Formula  Space group  System  Method  Remark  Calculated electronic band gap [eV]  experiment
α-NaS  -  uniaxially strained by -3% along [11̄00], zero transverse strain  HSE06@PBE  -  1.8  -
As₂CoMnSr  I4̄m2  biaxial ε∥ = -0.8%, (001) plane  DFT (LDA)  -  0.0  -
O₂Ti  Fd3̄m  -  HSEsol  -  4.8  O2Ti (phase not stated): band gap 3.0 eV (bulk)
KFeF3  Pm-3m  -  DFT-r2SCAN  not the ground state  0.0  -
Ba₂O₆TiZr  P4/mmm  [110] axis strained uniaxially by +1.6%  DFT-PBEsol  -  1.8  unstrained Ba2O6TiZr (alloy, Pm-3m): band gap 3.3 eV (diffuse reflectance)
GeN₄Si₂  P2₁/m  applied [100]–[010] shear of +2.4%  GFN1-xTB (tight binding)  -  3.7  -
Hg₄SSe₃  Pm  -  DFT-PBEsol  -  0.0  -
BrIn₂N  R3m  P = 1 GPa  GLLB-SC  -  1.4  -
quartz (O₂Si)  P3₂21  biaxial ε∥ = +1.2%, (0001) plane  DFT-PBE  -  6.3  unstrained O2Si (quartz, P3121): band gap 9.0 eV (approximate)
Mo₃Te₈W  Pmm2  biaxial ε∥ = +0.8%, (010) plane  GW (G₀W₀@PBE)  doubtful: the step to a band edge, which was taken from another method's bands, may not hold here  0.9  -
GeBi2Te4  -  sheet  DFT-PBEsol  -  0.4  -
C₂GeSi  R3m  -  HSE06@PBE  -  2.3  -
BiSb₂ScTe₆  -  nanosheet, +1% equibiaxial in-plane strain  DFT-HSE06  -  1.2  -
GaNaTe₂  I4/mcm  -  DFT-r2SCAN  -  0.6  -
GeSi₃  R3m  -  DFT (LDA)  -  0.5  -
InN₂Sc  P4/mmm  -  GW (G₀W₀@PBE)  -  1.1  -